{"compound": "vacancy-ordered double perovskite rubidium chloroplatinate", "space_group": "Fm-3m", "observed": "volume = 26.81 Å³/atom (diffraction)", "method": "RPBE", "volume [Å³ per atom]": 30.7}
{"compound": "ScGaN2", "space_group": "R-3m", "system": "neutral O interstitial, 28-atom cell", "method": "WC", "calculated widest gap in the density of states around E_F [eV]": 1.672, "calculated occupied-unoccupied gap [eV]": 1.672}
{"compound": "Ge₂Sb₄Se₃Te₅", "system": "isolated sheet", "method": "HSE06@PBE", "remark": "doubtful", "E_vac − E_CBM [eV]": 4.87}
{"compound": "bismuth orthotantalate (BiTaO₄)", "space_group": "I4₁/amd", "system": "(110) face, 8.0 Å slab", "method": "CHGNet 0.3.0+D3(BJ) (machine-learned potential)", "specific surface energy [J/m2]": 0.77}
{"compound": "GaAlSb₂ (010)", "space_group": "Cm", "system": "4.4 Å slab", "method": "HSE06@PBE", "ionization potential (IP) [eV]": 5.30}
{"compound": "In₂GaSb₃", "space_group": "P3m1", "system": "neutral Ga vacancy, biaxially strained by +2% in the (0001) plane ({111} in cubic notation), cell of 24 atoms", "method": "PBEsol", "remark": "doubtful", "electronic density of states near the Fermi level (within about 0.4 eV) [states/eV per atom]": 0.305}
{"compound": "ZnGa2S4", "space_group": "I-42m", "system": "(101) surface, 13.9 Å film", "method": "r²SCAN", "ionization potential (IP) [eV]": 6.56}
{"compound": "Mg₂ZnO₃", "space_group": "P2₁/m", "method": "SevenNet-l3i5+D3(BJ) (machine-learned potential)", "volume [Å³ per atom]": 9.5}
{"compound": "Si₃CSn₂", "space_group": "P3m1", "system": "Bi atom occupying a Si lattice site (next to 1 Si and 3 Sn), 1 out of 12", "method": "LAK", "remark": "doubtful: it includes the strain energy of another functional's geometry", "substitution energy [eV]": 2.23}
{"compound": "Cu3Ti-type Cu₃Sn (100)", "system": "8.5 Å slab", "method": "WC", "specific surface energy [J/m2]": 1.35}
{"compound": "tantalum diarsenide (TaAs₂)", "space_group": "C2/m", "system": "(001) face, 13.5 Å slab", "method": "PW91", "remark": "doubtful: it includes the strain energy of another functional's geometry", "specific surface energy [J/m2]": 1.82}
{"compound": "MgAu2TiGe2", "space_group": "R3m", "system": "(11-20) surface, 8.6 Å film", "method": "PBEsol", "work function φ [eV]": 4.49}